Computed values

(100) tetragonal ZrCo2Si2 surface [I4/mmm, tetragonal], 3.7 Å thick layer
functional: SevenNet-0 (machine-learned potential)
E_surf: 2.14 J/m²

(110) cubic AlGaNi2 surface [Fm-3m, cubic], 4.1 Å thick layer
functional: r2SCAN meta-GGA
E_surf: 1.59 J/m²

rock-salt SnSe [Fm-3m], (001) surface, 6.0 Å film
functional: BLYP
remark: doubtful: it includes the strain energy of another functional's geometry
E_surf: -0.01 J/m²

Mg3SSe2 [I-4m2], (100) surface, 8.3 Å film
functional: SevenNet-l3i5+D3(BJ) (machine-learned potential)
E_surf: 0.70 J/m²

(110) cubic Mo surface [Im-3m, cubic], 11.2 Å thick layer
functional: DFT-LDA
E_surf: 3.43 J/m²
experiment: Mo (Im-3m): mean surface energy = 3 J/m²

Mg3Zn2CdO6 [P31m], (10-10) surface, 10.0 Å film
functional: PBE+D3
remark: doubtful: it includes the strain energy of another functional's geometry
E_surf: 1.45 J/m²

(111) cubic LiAu3 surface [Pm-3m, cubic], 11.5 Å thick layer
functional: DFT-LDA
remark: doubtful: it includes the strain energy of another functional's geometry
E_surf: 1.20 J/m²

(100) tetragonal MoWTa surface [I4mm, tetragonal], 4.8 Å thick layer
functional: SevenNet-0 (machine-learned potential)
E_surf: 3.49 J/m²

(100) orthorhombic AlGa2As3 surface [Imm2, orthorhombic], 10.0 Å thick layer
functional: r2SCAN+D3(BJ)-ATM
E_surf: 0.89 J/m²

(110) zinc-blende AlP surface [F-43m, cubic], 7.7 Å thick layer
functional: PET-OMat-S (machine-learned potential)
E_surf: 0.88 J/m²

(10-10) α-Ta2C surface [P-3m1, trigonal], 13.4 Å thick layer
functional: r2SCAN meta-GGA
E_surf: 3.91 J/m²

(111) fluorite-type Ga2Au surface, 3.5 Å thick layer
functional: r2SCAN meta-GGA
remark: doubtful: it includes the strain energy of another functional's geometry
E_surf: 0.62 J/m²

(100) orthorhombic Ni2MgP surface [Pnma, orthorhombic], 9.6 Å thick layer
functional: DFT (PBEsol)
E_surf: 1.64 J/m²

(11-20) rhombohedral ZrZnO3 surface [R3c, rhombohedral], 5.3 Å thick layer
functional: SevenNet-l3i5+D3(BJ) (machine-learned potential)
E_surf: 1.41 J/m²

(010) monoclinic Al3PAs2 surface [Cc, monoclinic], 17.9 Å thick layer
functional: SCAN
remark: doubtful: it includes the strain energy of another functional's geometry
E_surf: 0.97 J/m²

(010) monoclinic SnCuAg2 surface [P2_1/m, monoclinic], 7.0 Å thick layer
functional: DFT (PBE)
E_surf: 0.67 J/m²

(001) bcc Fe surface [Im-3m, cubic], 14.2 Å thick layer
functional: RPBE
remark: doubtful: it includes the strain energy of another functional's geometry
E_surf: 2.37 J/m²
experiment: Fe (Im-3m): mean surface energy = 2 J/m² (rounded value)

(001) monoclinic Co2GeSi surface [P2_1, monoclinic], 17.9 Å thick layer
functional: SevenNet-l3i5 (machine-learned potential)
E_surf: 1.59 J/m²

(010) orthorhombic TaTiSi4 surface [Amm2, orthorhombic], 7.1 Å thick layer
functional: DFT (PBE)
remark: doubtful: it includes the strain energy of another functional's geometry
E_surf: 1.73 J/m²

(001) β-Co surface, 13.8 Å thick layer
functional: CHGNet 0.3.0 (machine-learned potential)
E_surf: 1.61 J/m²
experiment: Co (Fm-3m): mean surface energy = 1.95 J/m² (solid-vapour, near melting point)

(110) tetragonal AlInN2 surface [I-42d, tetragonal], 8.3 Å thick layer
functional: PET-MAD-S 1.6 (machine-learned potential)
E_surf: 1.94 J/m²

(010) orthorhombic PtGe2 surface [Pnnm, orthorhombic], 12.4 Å thick layer
functional: SevenNet-l3i5 (machine-learned potential)
E_surf: 0.85 J/m²

(110) L10 FeNi surface, 8.7 Å thick layer
functional: PET-OMat-S (machine-learned potential)
E_surf: 2.48 J/m²

(100) FeB-type ZrGe surface, 14.0 Å thick layer
functional: DFT (PBE)
remark: doubtful: it includes the strain energy of another functional's geometry
E_surf: 2.04 J/m²

β-TaNO [P21/c], (001) surface, 5.2 Å film
functional: DFT (PBE)
E_surf: 1.37 J/m²

(111) vacancy-ordered double perovskite Cs2TeCl6 surface, 18.1 Å thick layer
functional: r2SCAN meta-GGA
E_surf: 0.08 J/m²

(010) orthorhombic PbMgS2 surface [Pmmn, orthorhombic], 11.4 Å thick layer
functional: r2SCAN meta-GGA
E_surf: 0.14 J/m²

CdZnTe2 [R3m], (11-20) surface, 9.0 Å film
functional: DFT (PBE)
E_surf: 0.19 J/m²

(100) orthorhombic NbTaN2 surface [Imm2, orthorhombic], 5.8 Å thick layer
functional: DFT (PBE)
remark: doubtful: it includes the strain energy of another functional's geometry
E_surf: 3.16 J/m²

(010) monoclinic AgLi2Br3 surface [C2/m, monoclinic], 6.0 Å thick layer
functional: MACE-MPA-0 (machine-learned potential)
E_surf: 0.25 J/m²

AlInO3 [R3c], (11-20) surface, 7.7 Å film
functional: DFT (PBEsol)
E_surf: 1.39 J/m²

(100) monoclinic ZnMg2O3 surface [P2_1/m, monoclinic], 5.1 Å thick layer
functional: rigid-ion Morse (force field)
E_surf: 2.55 J/m²